Q: What does PBEsol give for the titanium molybdenum nitride TiMoN2 [Cc]?
A: The DOS within ~0.4 eV of EF is 0.393 states/eV per atom.

Task: estimate the PBE result for the hafnium zirconium tantalum oxide HfZrTa2O8 [P-4m2] (remark: doubtful).
Answer: DOS within ~0.4 eV of EF 0.552 states/eV per atom

Task: estimate the PBE+D3(BJ) result for K2NaAlF6 [Fm-3m].
Answer: theoretical minimum direct band gap 7.326 eV

Task: estimate the PET-MAD-S 1.6+D3(BJ) (machine-learned potential) result for ZrHf2S4Se2 [P3m1] (+1% biaxial strain in the (0001) plane, other dimensions held).
Answer: E_strained − E_unstrained 2.299 meV per atom and half-trace of the in-plane stress tensor (compression negative) 1.524 GPa

Q: What does r²SCAN give for α-ZrSi [Pnma] (-1.5% biaxial strain in the (001) plane)?
A: The volume per atom is 17.3 Å³ per atom.
In the lab, unstrained ZrSi (Pnma) shows a volume of 17.41 Å³/atom (diffraction).

Task: estimate the r²SCAN result for RuRhAl intermetallic [Pmmm].
Answer: net spin moment 0.00 μ_B/atom

Q: What does LAK give for cubic SrVO3 [Pm-3m] (spins ferromagnetic) (remark: doubtful)?
A: The largest on-site spin moment is 1.044 μB.

Q: What does LDA give for the tin zirconium sulfide SnZrS4 [P-3m1]?
A: The electron effective mass is 0.46 mₑ.

Q: What does PET-OMat-S (machine-learned potential) give for the sodium niobium oxide NaNbO2 [P6_3/mmc]?
A: The Hill-averaged shear modulus GH is 88.92 GPa, the Hill-averaged Young's modulus is 219.3 GPa, the elastic tensor component C11 is 343.3 GPa, the elastic tensor component C12 is 77.38 GPa, the elastic tensor component C13 is 23.73 GPa and the elastic tensor component C33 is 306.0 GPa.

Q: What does PBE give for kesterite Cu2ZnSnSe4 [I-4] (+3.38% shear strain between [110] and [001])?
A: The E_strained − E_unstrained is 2.814 meV per atom and the shear stress is 1.123 GPa.

Q: What does r²SCAN give for ScIn2BN4 [P3m1]?
A: The lowest optical-branch frequency at the BZ center (negative for an imaginary mode) is -362.2 cm^-1.

Q: What does PW91 give for GaAlNAs [P3m1]?
A: The volume per atom is 17.3 Å³ per atom.

Q: What does PET-OMAD-S (machine-learned potential) give for SnPb6SeTe6 [R3m]?
A: The volume per atom is 32.4 Å³ per atom.

Q: What does LDA give for Hf3Co3GeSi2 [P-6] (on the lattice of Ti3Co3GeSi2)?
A: The mean distance to the closest neighbouring atom is 2.387 Å and the average distance from the Hf site to its 15 nearest neighbors is 2.795 Å.

Task: estimate the PBE result for the niobium vanadium oxide NbVO5 [Cc] (+1.5% uniaxial strain along [001]).
Answer: longest Nb–neighbour distance in the first coordination sphere 2.230 Å and mean transverse normal strain -0.324 %

Task: estimate the LDA result for PtCo5Pd2 intermetallic [P3m1].
Answer: net spin moment 1.10 μ_B/atom

Q: What does LDA give for the gallium vanadium germanide GaVGe2 [P3m1]?
A: The net spin moment is 0.00 μ_B/atom.

Q: What does PBE give for Mo3Ti [Pm-3n]?
A: The Hill-averaged shear modulus GH is 65.61 GPa, the Hill-averaged Young's modulus is 178.5 GPa, the elastic tensor component C11 is 395.4 GPa, the elastic tensor component C12 is 121.8 GPa, the elastic tensor component C44 is 38.15 GPa and the Poisson's ratio νH in the Hill approximation is 0.360.

Q: What does LDA give for the scandium indium aluminum nitride ScInAlN3 [P3m1] (-0.75% biaxial strain in the (10-10) plane)?
A: The unit-cell parameter c is 7.496 Å, the density ρ is 6.109 g/cm³, the mean distance to the closest neighbouring atom is 2.141 Å, the minimum first-shell distance around In is 2.243 Å, the longest In–neighbour distance in the first coordination sphere is 2.289 Å and the strain component in the direction normal to (10-10) is 0.482 %.

Task: estimate the PBEsol result for the titanium carbide Ti8C5 [R-3m].
Answer: DOS within ~0.4 eV of EF 0.503 states/eV per atom

Q: What does PBE give for γ-TiFeH2 [Cmmm] (-1.6% biaxial strain in the (001) plane)?
A: The net spin moment is 0.00 μ_B/atom.

Task: estimate the SevenNet-l3i5 (machine-learned potential) result for SnSi2O6 [C2] (-1.2% biaxial strain in the (100) plane).
Answer: volume per atom 14.5 Å³ per atom

Task: estimate the GW (G0W0 from PBE) result for the indium aluminum antimonide InAl2Sb3 [P3m1].
Answer: theoretical energy band gap 1.24 eV

Task: estimate the LAK result for PbSiGe2 [R3m].
Answer: DOS within ~0.2 eV of EF 0.089 states/eV per atom

Q: What does PBEsol give for InBPAs [Pm]?
A: The DOS within ~0.4 eV of EF is 0.100 states/eV per atom.

Task: estimate the PBEsol result for In2SbAs [P-4m2].
Answer: cell parameter a 4.444 Å, unit-cell parameter c 6.296 Å, density ρ 5.693 g/cm³ and mean distance to the closest neighbouring atom 2.695 Å

Task: estimate the rVV10 result for Zr2NbCN2 [Pm].
Answer: DOS within ~0.2 eV of EF 0.559 states/eV per atom

Q: What does r²SCAN give for the tantalum niobium phosphide TaNbP2 [Pmm2]?
A: The density ρ is 8.771 g/cm³, the mean distance to the closest neighbouring atom is 2.537 Å, the cell parameter a is 3.318 Å, the b is 3.326 Å, the unit-cell parameter c is 11.52 Å and the average distance from the P site to its 6 nearest neighbors is 2.538 Å.

Task: estimate the PBE+D3(BJ) result for 1T'-MoTe2 (+1% biaxial strain in the (001) plane).
Answer: cell parameter a 6.398 Å, b 3.505 Å, unit-cell parameter c 13.13 Å, density ρ 7.938 g/cm³, mean distance to the closest neighbouring atom 2.731 Å and minimum first-shell distance around Te 2.699 Å
As measured, MoTe2 (1T' monoclinic, P21/m) has a = 6.328, b = 3.477 Å (300 K, monoclinic setting, neutron powder diffraction, on the paper's own axes). As measured, unstrained MoTe2 (β, monoclinic, P21/m) has a density of 7.67 g/cm³.

Task: estimate the PBEsol0 result for defect chalcopyrite CdIn2Te4 [I-4].
Answer: theoretical energy band gap 2.03 eV
In the lab, CdIn2Te4 (I-4) shows a band gap of 1.2 eV (295 K, photocurrent spectroscopy).

Q: What does r²SCAN+rVV10 give for Al2SbAs [P3m1]?
A: The volume per atom is 25.9 Å³ per atom.

Task: estimate the GW (G0W0 from PBE) result for rock-salt SrSe [Fm-3m].
Answer: theoretical energy band gap 3.48 eV
In experiments on it, the band gap is 3.81 eV (NaCl type, single crystal, 2 K, indirect, X conduction band to Γ valence band).